Computed values

- intermetallic HfZrAg in I4mm: MS-PBEl E<sub>f</sub> -0.2 eV atom⁻¹
- beryllium copper iodide (BeCu<sub>2</sub>I<sub>4</sub>) in I-42m: GFN1-xTB (tight binding) lowest Γ-point phonon frequency excluding acoustic modes (imaginary reported as negative) 55.04 cm-1
- TaCo2Al in Fm-3m: RPA@PBEsol (remark: doubtful: it includes the strain energy of another functional's geometry) E<sub>f</sub> -0.4 eV atom⁻¹
- cobalt tin bromide (CoSnBr<sub>6</sub>) in R-3: HSE06 calculated bandgap energy 2.0 eV
- Ca<sub>2</sub>MoSeO<sub>8</sub> in I-4, applied [110]–[001] shear of +3.6%: GGA-PBEsol E(ε) − E(0) 1.813 meV atom⁻¹, shear stress τ 1.282 GPa
- Ta12AlSi5C6 in P-62m: PET-OMAD-S (machine-learned potential) B<sub>0</sub> 205 GPa
- zinc nitride (ZnN) in F-43m: LDA calculated bandgap energy 0.0 eV
- PbSnO3 in P4/mbm: GGA-PBEsol E<sub>f</sub> -1.5 eV atom⁻¹
- wurtzite mercury(II) selenide: AM05 B<sub>0</sub> 52 GPa; vs experimental value: HgSe (F-43m): bulk modulus = 50 GPa
- MgCdSeTe in P3m1: PBE0 calculated bandgap energy 2.4 eV
- Mg3BN3 in P4/mmm, +1.5% uniaxial strain along [001]: HSE06 lattice constant a 3.069 Å, cell length c 7.977 Å, crystallographic density D<sub>x</sub> 2.779 g/cc, mean nearest-neighbor separation 1.760 Å, d<sub>min</sub>(N–first shell) 1.340 Å, longest N bond length in the first coordination shell 2.170 Å; vs experimental value: Mg3BN3 (tetragonal, high-pressure phase): density = 2.75 g/cm³
- Na<sub>2</sub>Ba<sub>2</sub>UO<sub>2</sub>S<sub>4</sub> in P-1, (001)-plane biaxial strain: +1.5%: PET-OMat-S (machine-learned potential) mean atomic volume 24 Å3/atom; vs experimental value: unstrained Na2Ba2UO2S4 (P-1): volume = 22.92 Å³/atom (100 K, diffraction)
- Zr2Sn in P4/nmm: GGA-PBEsol (remark: without LO-TO splitting) highest optical phonon frequency at Γ 239 cm-1
- K<sub>2</sub>SBr<sub>3</sub>Cl<sub>3</sub> in Fmm2: r²SCAN E<sub>f</sub> -1.1 eV atom⁻¹
- intermetallic TiPt<sub>2</sub>Al<sub>5</sub> in I4/mmm, uniaxial strain ε = +2.4% along [100]: GGA-PBEsol mean atomic volume 15 Å3/atom
- intermetallic ZrCoNi<sub>6</sub> in P4/mmm: EAM (force field) Voigt–Reuss–Hill shear modulus 64.42 GPa, aggregate Young's modulus Y (VRH) 170.7 GPa, c<sub>11</sub> 257.6 GPa, c<sub>12</sub> 82.97 GPa, c<sub>13</sub> 143.2 GPa, c<sub>33</sub> 210.9 GPa